DFT results

Task: estimate the PBEsol result for MnAuNiAl (space group Pmmm) (remark: not the ground state).
Answer: θD from the mean sound velocity 341.6 K

Q: What does PET-OMat-S (machine-learned potential) give for Mn3Co5Pt2 (space group P3m1) (remark: without LO-TO splitting)?
A: The highest Γ-point phonon frequency is 283 1/cm.

Task: estimate the r2SCAN+D3(BJ) result for C7H4F2Se (space group P21/m).
Answer: V/N 13.4 A^3/atom

Measurements on LuNi5 (P6/mmm) find a volume of 13.39 Å³/atom (diffraction).
Q: What does PBEsol give for LuNi5 (space group P6/mmm)?
A: The V/N is 12.8 A^3/atom.

Q: What does PBEsol give for HfZrCo4 (space group P-3m1)?
A: The magnetic moment per atom is 0.31 μB per atom.

Task: estimate the PBEsol result for KLiNb2S6 (space group R3).
Answer: electron effective mass m* 1.10 m₀

Task: estimate the PBEsol result for dicesium manganese tetrachloride (space group I4/mmm) (remark: not the ground state).
Answer: calculated Eg 1.05 eV

Task: estimate the r2SCAN result for Ni2AuCuSn4 (space group P312).
Answer: enthalpy of formation -0.14 eV atom⁻¹

Task: estimate the PBEsol result for CoNi2In4 (space group R-3m).
Answer: calculated Eg 0.00 eV

Q: What does HSE12s give for NiAgSn2 (space group P21/m)?
A: The calculated Eg is 0.00 eV.

Q: What does PBEsol give for InGaS3 (space group P61) ((0001) in-plane biaxial strain of -2%)?
A: The V/N is 22.7 A^3/atom.

Task: estimate the LDA result for TiTaRe3 (space group Fmm2).
Answer: mean density of states in a window of roughly ±0.2 eV centred on EF 0.644 states/eV per atom

Task: estimate the PET-OMat-S (machine-learned potential) result for InGeSb (space group R3m).
Answer: lowest zone-center optical phonon frequency (negative if imaginary) 40.47 1/cm

Q: What does r2SCAN+rVV10 give for Nb4Cu3Rh (space group Pmmm)?
A: The V/N is 14.8 A^3/atom.

In experiments on unstrained S (Fddd), the band gap is 2.65 eV (298 K).
Task: estimate the MS0 result for elemental sulfur (space group C2/c) ((100) biaxial strain, ε∥ = +1.5%, ε⊥ = 0).
Answer: calculated Eg 2.85 eV

Task: estimate the vdW-DF-C09 result for 1T-hafnium(IV) sulfide (+2% strain applied along the [0001] axis).
Answer: V/N 21.8 A^3/atom

Q: What does PET-MAD-S 1.6 (machine-learned potential) give for Y4Ga5Ge (space group C2/m)?
A: The bulk modulus B is 67 GPa.

Q: What does AM05 give for bcc molybdenum (-1.2% strain applied along the [001] axis)?
A: The mean density of states in a window of roughly ±0.2 eV centred on EF is 0.614 states/eV per atom, the mean Fermi speed is 8.084 10⁵ m/s, the energy difference ΔE with respect to the unstrained lattice is 3.302 meV per atom and the applied uniaxial stress (σ > 0 for tension) is -5.401 GPa.

Task: estimate the HSE06+D3 result for In2GaSe2S (space group P3m1) (external pressure of 1.5 GPa).
Answer: calculated minimum direct band gap 1.396 eV and hole eff. mass (directional harmonic avg.) 0.295 m₀

Q: What does r2SCAN give for SnTaO3 (space group C2) ((100) in-plane biaxial strain of +1.6%)?
A: The cell parameter a is 5.273 Å, the unit-cell parameter b is 9.333 Å, the c-axis lattice parameter is 7.168 Å, the mass density is 6.763 g/cc, the average nearest-neighbor distance is 2.040 Å and the minimum first-shell coordination distance d_min of Ta is 1.936 Å.

Task: estimate the PET-OMat-S (machine-learned potential) result for Sc3IrGaAl2SnGe (space group Ima2).
Answer: enthalpy of formation -0.76 eV atom⁻¹

Task: estimate the PBEsol result for Pb3STeSe (space group C2/m) (remark: doubtful).
Answer: electron effective mass m* 0.11 m₀

Q: What does HSE06 give for In2Al5As6Sb (space group R3m) (-0.75% strain applied along the [1-100] axis)?
A: The calculated Eg is 0.33 eV.

Q: What does r2SCAN give for W4Se5Te3 (space group P3m1) (remark: doubtful: it includes the strain energy of another functional's geometry)?
A: The enthalpy of formation is -0.37 eV atom⁻¹.